Compound	Space group	Method	Remark	Result	measured
Sr$_{2}$InNbO$_{6}$	P2$_{1}$/c	DFT-PBEsol	-	lattice constant a 5.702 Å; lattice constant b 5.761 Å; lattice constant c 9.900 Å; cell angle β 125.26 degrees	a = 5.733, b = 5.748 Å (X-ray powder diffraction, on the paper's own axes)
ilmenite-type magnesium titanium trioxide	-	vdW-DF3-opt2	-	lattice constant a 5.064 Å; lattice constant c 13.903 Å	a = 5.054, c = 13.898 Å (ilmenite, ceramic, hexagonal setting, X-ray diffraction)
Ni$_{3}$Sn$_{4}$	C2/m	r2SCAN0	-	lattice constant a 12.086 Å; lattice constant b 3.985 Å; lattice constant c 5.185 Å; cell angle β 105.09 degrees	a = 12.214, b = 4.06, c = 5.219 Å (diffraction, on the paper's own axes)
hcp rhenium	-	r2SCANh	-	lattice constant a 2.750 Å; lattice constant c 4.454 Å	a = 2.76, c = 4.46 Å (hcp, 298 K)
Zr2Co	I4/mcm	DFT-r2SCAN	-	lattice constant a 6.317 Å; lattice constant c 5.598 Å	a = 6.36, c = 5.514 Å (303 K, powder XRD)
paraelectric caesium dihydrogen phosphate	-	r2SCANh	-	lattice constant a 4.908 Å; lattice constant b 6.292 Å; lattice constant c 7.892 Å; cell angle β 108.35 degrees	a = 7.899, b = 6.325, c = 4.89 Å (200 K, experimental value quoted from Frazer et al., on the paper's own axes)
demicheleite-(Br) (bismuth thiobromide)	Pnma	DFT-PBE	it relaxed far from the starting structure	lattice constant a 8.179 Å; lattice constant c 11.565 Å	a = 8.02, b = 4.01, c = 9.7 Å (diffraction, on the paper's own axes)
YGa$_{2}$	P6/mmm	r2SCAN+D4	-	lattice constant a 4.164 Å; lattice constant c 4.111 Å	a = 4.211, c = 4.112 Å (diffraction)
Bi2WO6	Pca21	SCAN	-	lattice constant a 5.475 Å; lattice constant b 16.476 Å; lattice constant c 5.485 Å	a = 5.434, b = 16.426, c = 5.456 Å (powder XRD, on the paper's own axes)
holmium(III) nitride (HoN)	Fm$\bar{3}$m	LAK	-	lattice constant a 4.895 Å	a = 4.87 Å
barium magnesium tetrafluoride (BaMgF$_{4}$)	Cmc2$_{1}$	vdW-DF3-opt2	-	lattice constant a 4.127 Å; lattice constant b 14.525 Å; lattice constant c 5.832 Å	a = 4.126, b = 14.518, c = 5.821 Å (orthorhombic BaZnF4 type, single crystal, Cmc21 setting, single-crystal diffraction data from literature, on the paper's own axes)
CrB-type PrNi	-	r2SCAN0	-	lattice constant a 3.748 Å; lattice constant b 10.788 Å; lattice constant c 4.393 Å	a = 3.831, b = 10.543, c = 4.369 Å (diffraction, on the paper's own axes)
ordered In$_{0.5}$Al$_{0.5}$P	I$\bar{4}$2d	r2SCAN0	-	lattice constant a 5.665 Å; lattice constant c 11.279 Å	-
olivine-type lithium nickel phosphate	-	r2SCAN+U	-	lattice constant a 10.036 Å; lattice constant b 5.852 Å; lattice constant c 4.676 Å	a = 10.033, b = 5.857, c = 4.679 Å (powder X-ray diffraction, on the paper's own axes)
LiCu$_{3}$TiS$_{4}$	P$\bar{4}$3m	optB88-vdW	-	lattice constant a 5.497 Å	a = 5.506 Å (single crystal, 293 K, single-crystal X-ray diffraction)
elemental sodium (Na)	Im$\bar{3}$m	r2SCANh	-	lattice constant a 4.224 Å	a = 4.291 Å (bcc, 293 K)
titanium aluminium carbide 312 MAX phase	-	DFT (LDA)	-	lattice constant a 3.028 Å; lattice constant c 18.338 Å	a = 3.075, c = 18.578 Å
BaHgSe2	Pmc21	AM05	-	lattice constant a 4.382 Å; lattice constant b 14.845 Å; lattice constant c 7.599 Å	a = 4.358, b = 14.881, c = 7.59 Å (153 K, diffraction, on the paper's own axes)
orthorhombic LuFeO3	Pnma	BLYP	-	lattice constant a 5.639 Å; lattice constant b 7.753 Å; lattice constant c 5.269 Å	a = 5.547, b = 7.565, c = 5.213 Å (diffraction, on the paper's own axes)
sperrylite (platinum diarsenide)	-	r2SCANh	-	lattice constant a 5.986 Å	a = 5.94 Å (sperrylite, pyrite type, X-ray diffraction)
alpha-tristrontium phosphate	-	vdW-DF-cx	-	lattice constant a 5.372 Å; lattice constant c 19.785 Å	a = 5.388, c = 19.786 Å (palmierite)
CsLaP$_{4}$O$_{12}$	P2$_{1}$	DFT-HSE06	-	lattice constant a 7.276 Å; lattice constant b 9.355 Å; lattice constant c 8.911 Å; cell angle β 99.33 degrees	-
zirconium tin carbide MAX phase	-	vdW-DF3-opt2	-	lattice constant a 3.364 Å; lattice constant c 14.569 Å	a = 3.358, c = 14.57 Å (211 MAX phase)
alpha-ThSi2-type LaSi2	I41/amd	DFT-r2SCAN	-	lattice constant a 4.394 Å; lattice constant c 13.626 Å	a = 4.281, c = 13.75 Å (α-ThSi2 type)
thorium(IV) oxide (ThO$_{2}$)	Fm$\bar{3}$m	vdW-DF2	-	lattice constant a 5.730 Å	a = 5.596 Å (face-centred cubic)
CeNiC$_{2}$	Amm2	r2SCANh	-	lattice constant a 3.905 Å; lattice constant b 4.520 Å; lattice constant c 6.085 Å	a = 3.875, b = 4.548, c = 6.16 Å (orthorhombic CeNiC2-type, 300 K, Amm2 setting, powder XRD, on the paper's own axes)
yttrium tetraboride (YB$_{4}$)	P4/mbm	PBE0	-	lattice constant a 7.077 Å; lattice constant c 4.008 Å	a = 7.111, c = 4.017 Å
bixbyite-type dithulium trisulfide	-	DFT-PBE	-	lattice constant a 12.544 Å	a = 12.449 Å (θ, Mn2O3 type)
Tl3AsSe3	R3m	DFT-HSE06	-	lattice constant a 10.129 Å; lattice constant c 7.302 Å	a = 9.87, c = 7.094 Å (single crystal)
GdAg$_{2}$	I4/mmm	r2SCANh	-	lattice constant a 3.758 Å; lattice constant c 9.267 Å	a = 3.743, c = 9.352 Å (diffraction)
alpha-cuprous thiocyanate	-	r2SCANh	-	lattice constant a 6.613 Å; lattice constant b 10.973 Å; lattice constant c 7.183 Å	a = 6.662, b = 10.994, c = 7.224 Å (diffraction, on the paper's own axes)
gamma-disilver tungstate	-	optB86b-vdW	-	lattice constant a 9.356 Å	a = 9.35 Å (powder)